| compound | space group | functional | result | observed |
|---|---|---|---|---|
| Ba₃Zn₂Ga₂ | C2/m | DFT-r2SCAN | average QTAIM atomic volume of Ba 32.1 Å3; average QTAIM atomic volume of Zn 28.6 Å3; average QTAIM atomic volume of Ga 36.6 Å3 | - |
| Cs2P3 | Fddd | r2SCAN+rVV10 | atomic volume 35.1 Å^3/atom | Cs2P3 (Fmmm): volume = 35.29 Å³/atom (diffraction) |